First-principles data

Within DFT-r2SCAN, a (100)-oriented surface of MnPt6Zn5 (#65) is found to have an E_vac − EF of 4.67 eV.

Sn3Te4 (#166) was studied in r2SCAN+rVV10, where its mean atomic volume equals 31.8 Å3/atom.

monoclinic GaTe (C2/m) was studied in r2SCAN+rVV10, where its bulk modulus B0 equals 24 GPa. In the lab, it shows a bulk modulus of 36.1 GPa (high-pressure diffraction).

Within DFT-r2SCAN, Zr2B (#187) is found to have a mean atomic volume of 16.9 Å3/atom.

Within r2SCAN+rVV10, CuSn3Ge8Te12 (#8) is found to have a bulk modulus B0 of 33 GPa.

A (20-21)-oriented surface of WNiP (#189) (spin-paired calculation) was studied in DFT-r2SCAN, where its E_vac − EF equals 4.51 eV.

Within the Bethe-Salpeter equation (on r2SCAN's bands), ilmenite-type TlSbO3 is found to have a S1 exciton binding energy (BSE) of 0.390 eV, an E(first bright exciton) − E(S1) of 0.000 meV, an energy spacing from the lowest singlet exciton (S1) to the first nondark one of 0.000 meV, a total oscillator strength per unit volume of the lowest-energy bright exciton of 0.53 per nm³, a polarization-maximized oscillator strength of the lowest bright excitonic transition of 1.6 per nm³ and an energy of the lowest singlet exciton relative to the lowest triplet of 82.9 meV.

Within PBE0, Ba8Sr23CaO32 (#123) is found to have a magnetic moment of 0.00 μB/atom.